Simulation summary

When hexagonal Co6Ge6Hf (#191) is calculated with DFT-PBE, the volume per atom is 13 Å³/atom.

We ran DFT-PBEsol on rhombohedral MgNiO6Ti2 (#146) (biaxially strained by +1% in the (0001) plane) and found that its volume per atom is 10 Å³/atom.

When monoclinic As8Ge3HfSiSn (#6) is calculated with DFT-PBE, the average distance from the As site to its first coordination shell is 2.554 Å.

When orthorhombic ordered W0.6Mo0.4Si2 (#69) is calculated with PET-MAD-S 1.6 (machine-learned potential), the lowest Γ-point phonon frequency excluding acoustic modes (imaginary reported as negative) is 105.9 cm⁻¹.

We ran DFT-r2SCAN on orthorhombic Na2O2Pt (#71) (+1.5% strain applied along the [001] axis) and found that its volume per atom is 14 Å³/atom. In the lab, unstrained Na2O2Pt (Immm) shows a volume of 13.71 Å³/atom (diffraction).

When V13Cu3 (P4/mmm) is calculated with DFT-PBEsol, the enthalpy of formation is 0.1 eV/atom.

When trigonal AlN3Sc2 (#164) (uniaxial strain ∥ [0001]: +1.6%, transverse dimensions constant) is calculated with CHGNet 0.3.0+D3(BJ) (machine-learned potential), the lowest Γ-point phonon frequency excluding acoustic modes (imaginary reported as negative) is 120.0 cm⁻¹.

When rhombohedral InO6ScZn3 (#160) (uniaxial strain ∥ [11-20]: +3%, transverse dimensions constant) is calculated with DFT-r2SCAN, the CBM effective mass is 0.31 m_e.

We ran SevenNet-l3i5+D3(BJ) (machine-learned potential) on tetragonal Al2BiO6Sc (#121) and found that its lowest Γ-point phonon frequency excluding acoustic modes (imaginary reported as negative) is -209.4 cm⁻¹.

When Sc3AlO6 (R3) is calculated with DFT-PBEsol, the enthalpy of formation is -3.5 eV/atom.

We ran LDA (VWN) on orthorhombic B4MnTa (#47) and found that its calculated bandgap is 0.0 eV.

We ran PET-OMat-S (machine-learned potential) on cubic KP4Sc3V (#215) (+2.4% equibiaxial strain in (001), other strain components zero) and found that its strain energy is 9.665 meV per atom and its mean in-plane normal stress in the tension-positive convention is 2.246 GPa.

When tetragonal Hf2Na2O5 (#123) is calculated with RPBE, the calculated smallest valence-to-conduction band gap at the same k-point is 2.703 eV.

We ran optB86b-vdW on Hf3VC2N2 (R3m) and found that its DOS near EF (about ±0.2 eV) is 0.355 states/eV per atom.

We ran DFT-r2SCAN on a 2D sheet of lead(II) oxide (PbO) and found that its average nearest-neighbor distance is 2.322 Å, its geometric thickness (center to center of the outermost atoms) is 2.409 Å, its cell length a is 3.971 Å and its Pb-site bond length averaged over the 4 nearest neighbours is 2.322 Å.

We ran PW91 on cubic BiK2NbO6 (#225) and found that its CBM effective mass is 0.25 m_e.